Simulation summary

Crystal & Symmetry & System & Method & Remark & Result & expt. \\
\hline
tetragonal MgY$_2$Ge$_2$ & P4/mbm, no. 127 & Si on the Ge site ($\mathrm{Si_{Ge}}$), 25% Si & DFT-PBE & - & near-Fermi-level density of states (DOS, window half-width ≈ 0.4 eV) 0.321 states/eV per atom & - \\
monoclinic Ge$_5$SiAsP$_5$ & Cm, no. 8 & two-dimensional crystal, 1 layer & HSE06@PBE & doubtful & electron affinity 3.74 eV & - \\
rhombohedral ordered Hf$_{0.5}$Zr$_{0.5}$C & R$\bar{3}$m, no. 166 & - & PET-OMAD-S (machine-learned potential) & - & average volume per atom 12.5 Å^3/atom & - \\
wurtzite GaAs & P63mc & (10-10) surface, 10.4 Å film & DFT-PBEsol & - & calculated E$_g$ 0.99 eV & bulk GaAs (sphalerite, F-43m): band gap = 1.43 eV (at Γ) \\
(0001)-oriented trigonal Co$_2$AlSi$_2$ surface & P$\bar{3}$m1, no. 164 & 18.5 Å film & DFT-PBEsol & - & near-Fermi-level density of states (DOS, window half-width ≈ 0.2 eV) 0.283 states/eV per atom & - \\
orthorhombic Sb$_2$Se$_3$ & Pnma, no. 62 & two-dimensional crystal, 2 layers & DFT (LDA) & - & IP 5.03 eV & Sb2Se3 (orthorhombic, Pbnm setting, Pnma): ionisation energy = 5.13 eV ((100) face, XPS valence band edge and secondary electron cut-off) \\
(001)-oriented monoclinic TiGeSi surface & C2/c, no. 15 & 4.3 Å film & DFT-PBEsol & - & near-Fermi-level density of states (DOS, window half-width ≈ 0.2 eV) 0.794 states/eV per atom & - \\
Nb4CN3 & Fmm2 & neutral Nb vacancy (next to 2 C and 4 N), 24-atom cell & DFT-PBE & - & near-Fermi-level density of states (DOS, window half-width ≈ 0.4 eV) 0.328 states/eV per atom & - \\
(010)-oriented orthorhombic Mo$_3$Al surface & Immm, no. 71 & 4.4 Å film & DFT (r2SCAN) & doubtful: it includes the strain energy of another functional's geometry & surface energy σ 2.53 J m-2 & - \\
GaAl2AsSb2 & Cm & neutral Sb-on-As antisite, 30-atom cell & HSE06@PBE & - & calculated largest E$_g$ near the Fermi energy 1.159 eV; calculated HOMO-LUMO energy gap ΔE$_{HL}$ 1.159 eV & - \\
GaSb & - & (10$\bar{1}$0)-cut slab, about 11 Å thick, with P for the outermost Sb & PBEsol+D3(BJ) & - & electron affinity 4.48 eV & - \\
(010)-oriented beta-Ag$_2$Te surface & P2$_1$/c, no. 14 & 6.6 Å film & DFT (LDA) & - & IP 5.02 eV & - \\
Ta2NbSi6 & C222 & (001) surface, 6.6 Å film & rev-vdW-DF2 & - & near-Fermi-level density of states (DOS, window half-width ≈ 0.2 eV) 0.849 states/eV per atom & - \\
orthorhombic ordered PtGe$_{0.5}$Si$_{0.5}$ & Pmc2$_1$, no. 26 & - & DFT-PBEsol & - & near-Fermi-level density of states (DOS, window half-width ≈ 0.4 eV) 0.248 states/eV per atom & - \\
TaNbCN & R3m & B substituting for C, 1 in 7 & DFT (LDA) & - & ΔE$_{sub}$ 0.17 eV & - \\
trigonal HfSTe & P3m1, no. 156 & two-dimensional crystal, 2 layers & DFT (LDA) & - & near-Fermi-level density of states (DOS, window half-width ≈ 0.2 eV) 0.232 states/eV per atom & - \\
(100)-oriented monoclinic Sc$_2$InAl$_2$N$_5$ surface & C2/m, no. 12 & 13.2 Å film & DFT-PBEsol & - & surface energy σ 2.88 J m-2 & - \\
(11$\bar{2}$0)-oriented hexagonal Mo$_3$CrN$_4$ surface & P$\bar{6}$m2, no. 187 & 7.0 Å film & DFT (LDA) & doubtful & WF 4.70 eV & - \\
(110)-oriented alpha-SnS surface & - & 5.7 Å film & DFT (LDA) & doubtful: it includes the strain energy of another functional's geometry & surface energy σ 0.57 J m-2 & - \\
monoclinic Pd$_3$IrCo$_6$ & Pm, no. 6 & - & SevenNet-0 (machine-learned potential) & - & average volume per atom 12.9 Å^3/atom & - \\
Sn3C2Ge & P3m1 & (11-20) surface, 3.8 Å film & DFT-PBE & - & surface energy σ 0.59 J m-2 & - \\
rock salt CsI & - & neutral I vacancy ($\mathrm{V_{I}}$), 32-atom cell, Cs-rich & DFT-PBEsol & - & energy of formation 0.26 eV & - \\
ScMnAu4 & C2/m & (010) surface, 7.2 Å film & DFT-PBE & - & average nearest-neighbor distance ⟨d$_{NN}$⟩ 2.737 Å; geometric slab thickness excluding atomic radii 5.366 Å; shortest interatomic contact 2.677 Å & - \\
rhombohedral ordered GaSe$_{0.5}$S$_{0.5}$ & R3m, no. 160 & two-dimensional crystal, 2 layers & PBE+D3(BJ) & - & hole effective mass m$_h$* harmonically averaged over directions 3.290 m_0 & - \\